Simulation summary

[r²SCAN+D3(BJ)] GeO2 in Ibam: lowest zone-centre optic mode frequency (negative when imaginary) = -94.98 cm⁻¹, mean high-frequency relative permittivity = 2.824, n_avg (long-wavelength limit, mean over directions) = 1.680 [expt.: GeO2 (P42/mnm): electronic permittivity = 4.4 (along c); GeO2 (amorphous): refractive index = 1.6176 (at 486 nm)]